Computed values

Within HSE, Ag₃NbSe₂Te₂ (Fmm2) (remark: doubtful) is found to have an orientationally averaged effective hole mass (harmonic average) of 0.518 m0.
Within r²SCAN, Ir₂AlB (Cmcm) (constrained to the Ir₂GaB lattice) is found to have a near-Fermi-level density of states (DOS, window half-width ≈ 0.2 eV) of 0.246 states/eV per atom.
Within r²SCAN, SrRuO₃ (P6₃mc) is found to have a theoretical energy gap of 0.00 eV. In experiments on SrRuO3 (Pnma), the band gap is 0 eV (a metal, no gap).
Ca₃Fe₂O₅Cl₂ (I4/mmm) was studied in SCAN, where its magnetization M equals 0.79 μB per atom.
Mn₁₂Ge₅ (R32) was studied in GGA-PBEsol (remark: doubtful), where its near-Fermi-level density of states (DOS, window half-width ≈ 0.4 eV) equals 0.998 states/eV per atom, its spin polarization near the Fermi level equals 2.30 % and its highest spin moment of any atom equals 1.905 Bohr magnetons.
NaLaHf₂O₆ (R3) was studied in r²SCAN, where its average volume per atom equals 13.3 Å3/atom.
Within GGA-PBEsol, PtPdCuGa (P4mm) is found to have an E_form of -0.44 eV/atom.
InVO4 (I41/a) was studied in PET-OMAD-S (machine-learned potential), where its average volume per atom equals 10.9 Å3/atom. In the lab, InVO4 (Cmcm) shows a volume of 13.53 Å³/atom (diffraction).
WMoRu5Ag (Amm2) (+0.8% biaxial strain in the (001) plane) was studied in PET-MAD-S 1.6 (machine-learned potential), where its strain energy per atom equals 2.341 meV/atom and its mean in-plane normal stress in the tension-positive convention equals 3.299 GPa.
C2H6Zn (P21/c) (at 2 GPa) was studied in DFT-LDA, where its electron effective mass equals 0.56 m0.
Within rev-vdW-DF2, Hf2NbS5Te (Cm) (-1.5% uniaxial strain along [100], other dimensions held) is found to have a near-Fermi-level density of states (DOS, window half-width ≈ 0.2 eV) of 0.388 states/eV per atom, a strain energy per atom of 2.218 meV/atom and a σ_uniaxial (tensile > 0) of -1.987 GPa.
Sc3IrZn2 (I4/mmm) (+1% biaxial strain in the (001) plane) was studied in BEEF-vdW, where its near-Fermi-level density of states (DOS, window half-width ≈ 0.4 eV) equals 0.626 states/eV per atom.
MoSiO₂ (P3m1) (under 4 GPa pressure) was studied in PBEsol+DMFT, where its theoretical energy gap equals 0.00 eV.
Within DFT-LDA, Sn₂Si₂CGe₃ (Cmm2) is found to have a near-Fermi-level density of states (DOS, window half-width ≈ 0.2 eV) of 0.189 states/eV per atom.
CsKSeF₆ (P312) was studied in GGA-PBEsol, where its theoretical energy gap equals 4.55 eV.
Within GGA-PBEsol, Li₂RaPbSe₄ (I4̄2m) is found to have a Debye temperature (elastic) of 179.6 K.